DFT results

Compound & Space group & Method & Volume [Å3/atom] & observed \\
\hline
orthorhombic Mo$_{5}$Te$_{2}$Se$_{6}$ & Cmce, No. 64 & r2SCAN+D4 & 21.7 & - \\
CaCu5-type LaCo5 & P6/mmm & DFT-r2SCAN & 14.7 & volume 14.96 Å³/atom (diffraction) \\
Sc3NbO & Pm-3m & DFT-r2SCAN & 17.4 & - \\
hexagonal TaRu$_{7}$ & P-6m2, No. 187 & DFT-r2SCAN & 14.0 & - \\
BaCu3Al2 & Cmcm & DFT-r2SCAN & 18.7 & - \\
SmThCN & R3m & DFT-r2SCAN & 17.9 & - \\
tetragonal Nb$_{2}$Mn & I4/mmm, No. 139 & DFT-r2SCAN & 15.6 & - \\
triclinic Al$_{15}$Sn$_{8}$NbO$_{32}$ & P1, No. 1 & DFT-r2SCAN & 14.2 & - \\